r²SCAN predicts that Ir4Mg3In5 (space group P-43m, #215) has a lowest zone-centre optic mode frequency (negative when imaginary) of 71.66 1/cm.
HSE06 gives CaGeF6 (space group R-3m) a calculated band gap of 8.18 eV.
r²SCAN+D4 predicts that InGaNAs (space group R3m, #160) (ε_biax = -2% in the (0001) plane) (remark: doubtful) has a strain energy of 8.788 meV/atom.
In the lab, TiAl3 (D0_22, I4/mmm) shows a density of 3.369 g/cm³. r²SCAN gives titanium trialuminide (space group Pmmm, #47) a density ρ of 3.343 g/cc, a mean nearest-neighbour (NN) spacing of 2.720 Å, a lattice constant a of 2.958 Å, a cell length b of 3.931 Å and an avg. NN distance at the Ti site (12 neighbors) of 2.820 Å.
r²SCAN predicts that Pb5SnSe3Te3 (space group P3m1, #156) has a volume of 31.7 Å³ per atom.
Experiment gives KNbO3 (orthorhombic perovskite, Amm2) a formation enthalpy of -1336 kJ/mol (powder, 298 K, oxide melt solution calorimetry with thermochemical cycle). MACE-MPA-0 (machine-learned potential) gives KNbO3 (space group R-3) a ΔH_f of -2.60 eV/atom.
r²SCAN gives InGaPBi (space group P3m1, #156) a lowest zone-centre optic mode frequency (negative when imaginary) of 37.99 1/cm.
r²SCAN predicts that Ta5Ru (space group C2/m, #12) (-1.5% uniaxial strain parallel to [010]) has a longest center-to-vertex distance in the Ta coordination polyhedron of 3.329 Å and a strain averaged over the two transverse directions of 0.552 %.
In experiments on AlLuO3 (perovskite, Pnma), the density is 8.34 g/cm³ (single crystal). r²SCAN predicts that AlLuO3 (space group P-6m2, #187) has a density ρ of 5.932 g/cc, a mean nearest-neighbour (NN) spacing of 2.019 Å, a lattice constant a of 5.443 Å, a unit cell dimension c of 2.727 Å and an avg. NN distance at the Al site (6 neighbors) of 1.977 Å.
PBEsol gives Mg2GeSiN4 (space group I-4, #82) a volume of 11.2 Å³ per atom.
MACE-MPA-0 (machine-learned potential) predicts that Ta10VMo (space group I4/mmm, #139) has an incompressibility of 207 GPa.
HSE06 gives Mg7HgO8 (space group Cmmm) a calculated lowest direct band-gap energy E_dir of 3.586 eV.